First-principles data

Crystal  Space group  Case  Method  Remark  Result  measured
CsRb2BiF6  R3  neutral H interstitial, 40-atom cell  PBEsol  doubtful  calculated largest Eg near the Fermi energy 2.813 eV; calculated HOMO-LUMO energy gap ΔEHL 0.778 eV  -
Y3BiTe2  C2/m  (010) surface, 13.0 Å film  r²SCAN  -  surface energy γ 0.7 J/m^2  -
Sc2IrAl  P4/mmm, No. 123  -  PET-OMat-S (machine-learned potential)  without LO-TO splitting  highest-frequency Γ mode without LO–TO splitting 280 cm-1  -
CaPdAl6  P4/mmm  -  r²SCAN  -  D(E) averaged from about 0.4 eV below to about 0.4 eV above EF 0.267 states/eV per atom  -
Mg3Pt3In2  P63/mcm  neutral Ne interstitial, 32-atom cell, from the pure elements  LAK  doubtful: it includes the strain energy of another functional's geometry  energy of formation 1.4 eV  -
Ga4Al3P4As3  Cm, No. 8  Al-site Ge (site 3 of 3), 1 of 9 replaced  PBEsol  -  calculated largest Eg near the Fermi energy 1.278 eV; calculated HOMO-LUMO energy gap ΔEHL 0.000 eV  -
MgGaAlO4  C2/m, No. 12  neutral O vacancy defect (next to 1 Al, 1 Ga and 2 Mg), 42-site supercell  r²SCAN  -  calculated largest Eg near the Fermi energy 3.588 eV; calculated HOMO-LUMO energy gap ΔEHL 3.588 eV  -
BaTaIr  P4/nmm, No. 129  -  r2SCAN-L  -  D(E) averaged from about 0.4 eV below to about 0.4 eV above EF 0.899 states/eV per atom  -
Be8PO7  Cc, No. 9  intermediate pair configuration  PBEsol  -  total magnetic moment per cell 2 μ_B; largest atomic spin magnetic moment 0.311 μ_B  -
Pt2NiCu3  I41/amd, No. 141  -  PBEsol  -  volume 13 Å³ per atom  -
(0 0 1) Zr6NO2 surface  Pnnm, No. 58  14.6 Å thin film  vdW-DF2  -  D(E) averaged from about 0.2 eV below to about 0.2 eV above EF 0.672 states/eV per atom  -
calcium tin oxide  Pnma, No. 62  Sn-site Nb, 1 of 8 replaced  PBEsol  -  energy of substitution -2.7 eV  -
hexagonal diamond Si  P63/mmc  -  r2SCANh  -  calculated largest Eg near the Fermi energy 1.024 eV; calculated HOMO-LUMO energy gap ΔEHL 1.024 eV  band gap = 1.2 eV (4-layer polytype, optical transmission)
Sc4CSe3  Cmmm, No. 65  neutral Se self-interstitial, 32-atom supercell, elemental reference states  rev-vdW-DF2  doubtful: it includes the strain energy of another functional's geometry  energy of formation 2.0 eV  -
Pt9Zn2Sn  P4/mmm, No. 123  -  HISS  -  D(E) averaged from about 0.4 eV below to about 0.4 eV above EF 0.500 states/eV per atom  -
InAlBP3  Cm, No. 8  -  PBEsol  -  calculated electronic band gap 0.5 eV  -